Simulation summary

Task: estimate the r²SCAN result for Cl at the I position (Cl_I) (3-fold site) in Rb₂NbBr₂I₄ (space group C2/m) (1 out of 16).
Answer: cell parameter a 10.47 Å, lattice parameter b 11.75 Å, length of lattice vector c 7.741 Å, average distance from the dopant atom to the nearest neighboring atom 2.406 Å and change in average atomic volume -0.881 %

Q: What does GGA-PBEsol give for Co at the Pt position (Co_Pt) in Pt₂PdAl (space group P4/mbm) (1 out of 16)?
A: The cell parameter a is 5.309 Å, the length of lattice vector c is 4.099 Å, the doped-site bond distance d_avg, averaged over the 13 nearest neighbours is 2.752 Å and the change in average atomic volume is -0.903 %.

Q: What does r²SCAN give for LiMoS₂ (space group P1̄)?
A: The cell parameter a is 6.262 Å, the lattice parameter b is 6.645 Å and the length of lattice vector c is 6.775 Å.

Q: What does r²SCAN give for ZrNiCuSi₂ (space group I4̄m2)?
A: The cell parameter a is 3.739 Å, the length of lattice vector c is 9.914 Å, the D_calc is 6.461 g/cm³, the mean nearest-neighbour (NN) spacing is 2.409 Å and the min. internuclear distance is 2.290 Å.

Task: estimate the r²SCAN result for HfCuGa (space group P6̄2m).
Answer: cell parameter a 6.465 Å, length of lattice vector c 3.921 Å, D_calc 10.94 g/cm³, mean nearest-neighbour (NN) spacing 2.564 Å and average distance from Hf to its 15 nearest neighbors 3.016 Å

Task: estimate the r²SCAN result for Nb₈Pt (space group I4/mmm).
Answer: cell parameter a 9.724 Å, length of lattice vector c 3.360 Å, D_calc 9.807 g/cm³, mean nearest-neighbour (NN) spacing 2.829 Å and min. internuclear distance 2.827 Å

Q: What does r²SCAN give for In₂Al₂BAs₅ (space group R3m)?
A: The cell parameter a is 4.024 Å and the length of lattice vector c is 49.87 Å.

Task: estimate the r²SCAN result for Cd at the In position (Cd_In) in Ag₂In₂S₃Se (space group C2) (1 out of 12).
Answer: cell parameter a 12.92 Å, lattice parameter b 5.895 Å, length of lattice vector c 5.999 Å, doped-site bond distance d_avg, averaged over the 4 nearest neighbours 2.558 Å and change in average atomic volume -0.250 %

Task: estimate the HSE result for P at the O position (P_O) (site 1 of 4) in KLiCd₃O₄ (space group Cm) (1 out of 12).
Answer: cell parameter a 12.07 Å, lattice parameter b 3.710 Å, length of lattice vector c 8.914 Å, doped-site bond distance d_avg, averaged over the 4 nearest neighbours 2.541 Å and change in average atomic volume 5.232 %

Task: estimate the r²SCAN result for La₂Cu₆P₃ (space group P6̄2m).
Answer: cell parameter a 7.223 Å, length of lattice vector c 3.997 Å, D_calc 6.915 g/cm³, mean nearest-neighbour (NN) spacing 2.475 Å and min. internuclear distance 2.338 Å

Q: What does r²SCAN give for Zn at the In position (Zn_In) in a sheet of InCl₃ (1 out of 8)?
A: The cell parameter a is 6.424 Å, the vertical height h between the lowest and highest atoms is 2.908 Å, the doped-site bond distance d_avg, averaged over the 6 nearest neighbours is 2.435 Å and the change in the in-plane area per atom is -1.313 %.

Q: What does r²SCAN give for S at the As position (S_As) in In₃Al₃P₂As₄ (space group C222) (with 25% sulfur)?
A: The cell parameter a is 5.899 Å, the lattice parameter b is 17.21 Å, the length of lattice vector c is 5.783 Å, the doped-site bond distance d_avg, averaged over the 4 nearest neighbours is 2.545 Å and the change in average atomic volume is -0.469 %.

Q: What does GGA-PBEsol give for Ca at the K position (Ca_K) in beta1-K₂UF₆ (with 25% calcium)?
A: The cell parameter a is 6.379 Å, the length of lattice vector c is 3.687 Å, the doped-site bond distance d_avg, averaged over the 9 nearest neighbours is 2.483 Å and the change in average atomic volume is -4.906 %.

Task: estimate the r²SCAN result for Nb₃Rh₇ (space group P1̄).
Answer: cell parameter a 3.894 Å, lattice parameter b 5.491 Å and length of lattice vector c 7.359 Å

Task: estimate the r²SCAN result for F at the O position (F_O) (5-fold site) in perovskite LaTiO₃ (space group Pnma) (with 8.33% fluorine).
Answer: cell parameter a 5.660 Å, lattice parameter b 7.917 Å, length of lattice vector c 5.573 Å, doped-site bond distance d_avg, averaged over the 2 nearest neighbours 2.163 Å and change in average atomic volume 1.659 %

Task: estimate the r²SCAN result for Ag at the In position (Ag_In) (9-fold site) in Sr₂In₃ (space group C2/m) (1 out of 18).
Answer: cell parameter a 11.06 Å, lattice parameter b 11.18 Å, length of lattice vector c 5.209 Å, doped-site bond distance d_avg, averaged over the 9 nearest neighbours 3.304 Å and change in average atomic volume -0.931 %

Task: estimate the r²SCAN result for Pb at the Cr position (Pb_Cr) in CrN (space group I4/mmm) (1 out of 16).
Answer: cell parameter a 2.984 Å, length of lattice vector c 4.197 Å, doped-site bond distance d_avg, averaged over the 6 nearest neighbours 2.210 Å and change in average atomic volume 4.369 %

Q: What does r²SCAN give for In at the Fe position (In_Fe) (6-fold site) in Fe₃O₄ (space group I4₁/amd) (1 out of 12)?
A: The cell parameter a is 6.016 Å, the length of lattice vector c is 8.512 Å, the doped-site bond distance d_avg, averaged over the 6 nearest neighbours is 2.145 Å and the change in average atomic volume is 2.096 %.

Task: estimate the r²SCAN+rVV10 result for In at the W position (In_W) in TiW₂NbSe₈ (space group P6̄m2) (with 25% indium).
Answer: cell parameter a 3.420 Å, length of lattice vector c 26.09 Å, doped-site bond distance d_avg, averaged over the 6 nearest neighbours 2.704 Å and change in average atomic volume 2.781 %

Task: estimate the r²SCAN result for Nb substituting for In in D019 Ti3In (space group P63/mmc) (1 in 6).
Answer: cell parameter a 5.895 Å, length of lattice vector c 4.777 Å, doped-site bond distance d_avg, averaged over the 12 nearest neighbours 2.903 Å and change in average atomic volume -0.015 %

Task: estimate the GGA-PBEsol result for a (100)-cut slab of Ca₂Ni₂Ge (≈9-Å-thick layer, indices in the ordered crystal's lattice basis).
Answer: cell parameter a 5.478 Å, lattice parameter b 7.586 Å, mean nearest-neighbour (NN) spacing 2.511 Å and vertical height h between the lowest and highest atoms 7.521 Å

Task: estimate the r²SCAN result for Ti₄GaC₂S (space group P6̄m2).
Answer: cell parameter a 3.136 Å and length of lattice vector c 12.26 Å

Q: What does r²SCAN give for Ti at the Ru position (Ti_Ru) (site 1 of 3) in high-temperature Ru₂Ge₃ (1 out of 16)?
A: The cell parameter a is 5.769 Å, the length of lattice vector c is 9.254 Å, the doped-site bond distance d_avg, averaged over the 6 nearest neighbours is 2.576 Å and the change in average atomic volume is 0.894 %.

Q: What does r²SCAN give for Zn at the Ge position (Zn_Ge) in Co₆BGe₂ (space group P6̄2m) (1 out of 6)?
A: The cell parameter a is 6.315 Å, the length of lattice vector c is 2.803 Å, the doped-site bond distance d_avg, averaged over the 11 nearest neighbours is 2.509 Å and the change in average atomic volume is 1.079 %.

Task: estimate the HSE result for KLiCu2Cl4 (space group I222).
Answer: cell parameter a 6.474 Å, lattice parameter b 7.598 Å, length of lattice vector c 8.196 Å, D_calc 2.594 g/cm³, mean nearest-neighbour (NN) spacing 2.327 Å and min. internuclear distance 2.148 Å

Q: What does r²SCAN give for Cu at the Si position (Cu_Si) in Ir₂Si (space group Pnma) (1 out of 8)?
A: The cell parameter a is 5.256 Å, the lattice parameter b is 3.998 Å, the length of lattice vector c is 7.663 Å, the doped-site bond distance d_avg, averaged over the 7 nearest neighbours is 2.537 Å and the change in average atomic volume is -0.206 %.

Task: estimate the r²SCAN result for Sb at the Si position (Sb_Si) (site 3 of 3) in Ca₄Au₅Si₃ (space group Cm) (1 out of 9).
Answer: cell parameter a 10.61 Å, lattice parameter b 4.477 Å, length of lattice vector c 10.64 Å, doped-site bond distance d_avg, averaged over the 4 nearest neighbours 2.816 Å and change in average atomic volume 1.808 %

Q: What does HSE give for Cu2AlGaO4 (space group P2/m)?
A: The cell parameter a is 5.063 Å, the lattice parameter b is 2.916 Å, the length of lattice vector c is 5.921 Å, the D_calc is 5.703 g/cm³, the mean nearest-neighbour (NN) spacing is 1.879 Å and the average distance from Ga to its 6 nearest neighbors is 1.979 Å.

Task: estimate the r²SCAN result for NaAgF₂ (space group R3̄m).
Answer: cell parameter a 3.241 Å and length of lattice vector c 19.73 Å

Task: estimate the GGA-PBEsol result for MgGa₅ (space group R32).
Answer: cell parameter a 5.129 Å and length of lattice vector c 14.24 Å

In the lab, K2AgVSe4 (Fddd) shows a = 5.972, b = 13.302, c = 23.099 Å (diffraction, on the paper's own axes).
Q: What does HSE give for K₂AgVSe₄ (space group Fddd) (remark: doubtful: a label or description may not fit the structure that was computed)?
A: The cell parameter a is 13.58 Å, the lattice parameter b is 6.035 Å and the length of lattice vector c is 13.50 Å.

Q: What does r²SCAN give for Si at the Sb position (Si_Sb) in SbPS₄ (space group C222₁) (1 out of 8)?
A: The cell parameter a is 6.941 Å, the lattice parameter b is 9.203 Å, the length of lattice vector c is 9.813 Å, the doped-site bond distance d_avg, averaged over the 4 nearest neighbours is 2.175 Å and the change in average atomic volume is -1.580 %.